At the HSE06 hybrid DFT level, intermetallic Li₂Ga₇ (R3m, rhombohedral) shows a calculated VBM–CBM gap of 0.22 eV.
According to DFT (PBEsol), scandium zirconium nitride (Sc₃ZrN₄) (Cmmm, orthorhombic) has a calculated VBM–CBM gap of 0.00 eV.
Measurements on CsErZnTe3 (Cmcm) find a band gap of 2.12 eV (approximate value). At the HSE06 hybrid DFT level, cesium erbium zinc telluride (CsErZnTe₃) (Cmcm, orthorhombic) (remark: 4f levels left out) shows a calculated VBM–CBM gap of 2.14 eV.
At the r2SCAN+U level, calcium manganese titanium oxide (CaMnTi₂O₆) (R3, rhombohedral) shows a calculated VBM–CBM gap of 2.89 eV.
According to HSE06 hybrid DFT, ordered CuIn₀.₁₂₅Ga₀.₈₇₅O₂ (P1, triclinic) has a calculated VBM–CBM gap of 1.06 eV.
According to an optimally tuned hybrid with spin-orbit coupling, ordered GaSe₀.₅S₀.₅ (P-3m1, trigonal) has a calculated VBM–CBM gap of 2.49 eV.
At the r2SCAN+rVV10 level, Cs3NaTe4 (Immm) shows a calculated VBM–CBM gap of 0.45 eV.
At the optB86b-vdW level, Ho2O2Se (P-3m1) (remark: 4f levels left out) shows a calculated VBM–CBM gap of 2.11 eV.
According to DFT (PBEsol), intermetallic Co₇Pt (Fm-3m, cubic) has a calculated VBM–CBM gap of 0.00 eV.
According to HSE06 hybrid DFT, Cu4ZrTe4 (I-42m) has a calculated VBM–CBM gap of 1.99 eV.
According to HSE06 hybrid DFT, palladium tin fluoride (PdSnF₆) (R-3, rhombohedral) has a calculated VBM–CBM gap of 4.23 eV.
According to r2SCAN0, strontium chromium tin fluoride (Sr₇CrSn₈F₄₈) (I4/mmm, tetragonal) has a calculated VBM–CBM gap of 4.78 eV.
According to HSE06 hybrid DFT, Rb4CdCl6 (R-3c) has a calculated VBM–CBM gap of 5.45 eV.
At the HSE06+D3 level, ordered Bi₂Te₂.₅S₀.₅ (R-3m, rhombohedral) shows a calculated VBM–CBM gap of 0.48 eV.
According to GW (G0W0@HSE06), As2Te2S (R-3m) (start: HSE06) has a calculated VBM–CBM gap of 0.98 eV.
According to HSE06 hybrid DFT, FeTe₈S₇O₃₂ (P1, triclinic) has a calculated VBM–CBM gap of 0.86 eV.
At the r2SCAN meta-GGA level, niobium sulfide (Nb₅₄S) (P4/mmm, tetragonal) (no spin) shows a calculated VBM–CBM gap of 0.00 eV.
At the r2SCANh level, Zn16Al16O15N16S (Cm) shows a calculated VBM–CBM gap of 3.14 eV.
According to HSE06 hybrid DFT, magnesium niobium oxide (Mg₂Nb₂O₇) (C2/m, monoclinic) has a calculated VBM–CBM gap of 4.98 eV.
According to r2SCAN meta-GGA, BaMnS2 (Pnma) has a calculated VBM–CBM gap of 2.07 eV.
According to HSE06 hybrid DFT, cesium indium iodide (CsInI₂) (P2₁/m, monoclinic) has a calculated VBM–CBM gap of 3.30 eV.
According to HSE06 hybrid DFT, ordered K₀.₅Li₀.₅F (C2/c, monoclinic) has a calculated VBM–CBM gap of 8.78 eV.
At the HSE06 hybrid DFT level, Pb₂Te₃O₈ (Cmcm, orthorhombic) shows a calculated VBM–CBM gap of 4.09 eV.
According to r2SCAN meta-GGA, Y7Pd8AuBi8 (F-43m) has a calculated VBM–CBM gap of 0.00 eV.
At the DD-RSH-CAM with spin-orbit coupling level, barium hafnium oxide (Ba₂HfO₄) (I4/mmm, tetragonal) shows a calculated VBM–CBM gap of 6.08 eV.
Measurements on KBiS2 (R-3m) find an optical gap of 1.55 eV (at room temperature, by diffuse reflectance, on a powder). At the HSE06 hybrid DFT level, potassium bismuth sulfide (KBiS₂) (R-3m, rhombohedral) shows a calculated VBM–CBM gap of 2.12 eV.
At the DFT (PBEsol) level, intermetallic ScGa (Cmcm, orthorhombic) shows a calculated VBM–CBM gap of 0.00 eV.
At the B3LYP level, ordered CuCd₀.₁₂₅Zn₁.₈₇₅AlS₄ (I-4, tetragonal) shows a calculated VBM–CBM gap of 3.07 eV.
According to HSE06 hybrid DFT, strontium tin oxide (Sr₄Sn₃O₁₀) (Pbca, orthorhombic) has a calculated VBM–CBM gap of 3.88 eV.
At the r2SCAN meta-GGA level, La₄B₆O₁₅ (C2/c, monoclinic) shows a calculated VBM–CBM gap of 5.18 eV.
At the r2SCAN+U level, calcium cobalt oxide (Ca₄CoO₆) (R-3c, rhombohedral) shows a calculated VBM–CBM gap of 1.82 eV.
According to r2SCAN meta-GGA, CsCl-type MoTa has a calculated VBM–CBM gap of 0.00 eV.